C16H28CuN2O2 (C2/c) was studied in HSE06+D3(BJ) (remark: doubtful), where its harmonic average of the effective mass of holes over crystal directions equals 5.741 mₑ.
Ni8Al (I4/mmm) was studied in PET-OMat-S (machine-learned potential), where its isotropic shear modulus μ (Hill approximation) equals 86.96 GPa, its modulus of elasticity (Hill average) equals 227.3 GPa, its C11 equals 341.9 GPa, its C12 equals 84.84 GPa, its C13 equals 162.4 GPa and its C33 equals 263.7 GPa.
LiAg2TaSe4 (P-42m) was studied in AM05, where its electron effective mass equals 1.07 mₑ.
Mn2Sn (P-62m) was studied in PBEsol, where its total magnetic moment per atom equals 2.0 μ_B/atom. Measurements on Mn2Sn (P63/mmc) find a saturation moment per atom of 0.9 μB.
C6H3I2NSe3 (P-1) (uniaxially strained by -1.5% along [010]) was studied in HSE06+D3, where its cell volume per atom equals 19 A^3/atom.
Within r2SCAN, YS (F-43m) is found to have a cell volume per atom of 29 A^3/atom. Experimentally, YS (Fm-3m) has a volume of 20.65 Å³/atom (diffraction).
Within PBEsol, K4Na2AsBi (P-6m2) is found to have a bulk modulus B of 15 GPa.
LaPt4NiGa2 (R-3m) was studied in r2SCAN, where its density equals 13.41 g/cc, its average nearest-neighbor distance equals 2.617 Å, its length of lattice vector a equals 4.247 Å, its cell length c equals 26.59 Å and its Ni-site bond length averaged over the 8 nearest neighbours equals 2.573 Å.
Within r2SCANh, La2CF2 (R-3m) is found to have a computed energy gap of 1.5 eV.
Within PBEsol, FeCu2Ga (P4/mmm) (remark: without LO-TO splitting) is found to have a highest phonon wavenumber at q = 0 (without LO–TO splitting) of 272 1/cm.
Ba2VO3 (C2/m) was studied in rMS-RPBEl (remark: doubtful: it includes the strain energy of another functional's geometry), where its heat of formation equals -2.0 eV/atom.
Hg4Cu3 (I4/mmm) was studied in PBEsol, where its C33 equals 88.79 GPa, its C44 equals 5.08 GPa, its Poisson's ratio νH in the Hill approximation equals 0.455, its isotropic aggregate VP equals 2.706 km/s, its transverse wave speed cT in a polycrystalline solid equals 0.780 km/s and its ΘD (elastic) equals 103.3 K.